Simulation summary

Within DFT (r2SCAN), As1 O1 Y2 (Pmmn) is found to have a real relative permittivity (n² − k²) at 633 nm of 6.4 and an imaginary part of the dielectric function at 633 nm of 3.9.

Within r²SCAN+rVV10, Ac1 Cs3 S8 V2 (P-3m1) is found to have a zz component of the Ac electric-field-gradient tensor in its principal axis system of -10.9 ×10²¹ V/m², an Ac quadrupolar asymmetry parameter ηQ of 0.00, a zz component of the V electric-field-gradient tensor in its principal axis system of -2.69 ×10²¹ V/m², a V quadrupolar asymmetry parameter ηQ of 0.00, a V NQCC (absolute value) of 3.38 MHz and a position of the highest-frequency peak in the vanadium NQR spectrum of 0.725 MHz.

Within DFT (r2SCAN), Ge2 Mg1 Na4 S6 (C2) is found to have a shortest Ge–S distance of 2.21 Å, a shortest Mg–S distance of 2.66 Å and a shortest Na–S distance of 2.80 Å.

Mg2 Pt3 Sc1 (P4/mmm) was studied in DFT (r2SCAN), where its B0 equals 139 GPa.

Co1 Ti2 (Cmcm) was studied in DFT (r2SCAN), where its volume per atom equals 14.4 Å3/atom. In the lab, Co1 Ti2 (Fd-3m) shows a volume of 12.70 Å³/atom (diffraction).

Within DFT (r2SCAN), Hg4 S6 Si1 (Cc) is found to have a single-crystal elastic constant C46 of -1.3 GPa.

Co3 Cu1 O16 P4 (Pm) was studied in r²SCAN+U shifted to the HSE06 gap, where its refractive index in the long-wavelength limit equals 2.24, its optical dielectric constant equals 5.01, its n(589 nm) equals 2.54, its Δn(λ → ∞) equals 0.510, its birefringence at a wavelength of 589 nm equals 1.052 and its direct absorption edge (α = 1 μm⁻¹) equals 1.72 eV.

Ba2 I2 S1 (R-3m) was studied in r²SCAN+rVV10 shifted to the HSE06 gap, where its refractive index at 589 nm (E ⊥ c) equals 2.04 and its refractive index for 589 nm light polarised parallel to the c-axis equals 2.03.

B2 Ir5 Mg3 (P4/mbm) was studied in DFT (r2SCAN), where its ωp equals 5.29 eV, its rms band velocity at the Fermi level equals 7.07 ×10⁵ m/s, its bulk resistivity × electron mean free path equals 13.3 ×10⁻¹⁶ Ω m², its minimum plasma energy ħω_p equals 3.61 eV, its maximum plasma energy ħω_p equals 7.62 eV and its ρλ along the most favorable axis equals 6.87 ×10⁻¹⁶ Ω m².

Within DFT (r2SCAN), Ge1 La1 Ni1 Si1 (Cmcm) is found to have an ωp of 4.22 eV, an rms band velocity at the Fermi level of 5.64 ×10⁵ m/s, a bulk resistivity × electron mean free path of 16.6 ×10⁻¹⁶ Ω m², a minimum plasma energy ħω_p of 3.40 eV, a maximum plasma energy ħω_p of 4.63 eV and a ρλ along the most favorable axis of 14.2 ×10⁻¹⁶ Ω m².

Ca2InSn (P4/mmm) was studied in DFT (r2SCAN), where its volume per atom equals 28.3 Å3/atom.

NaCa2NpO6 (R3) was studied in DFT (r2SCAN), where its enthalpy of formation equals -2.89 eV per atom.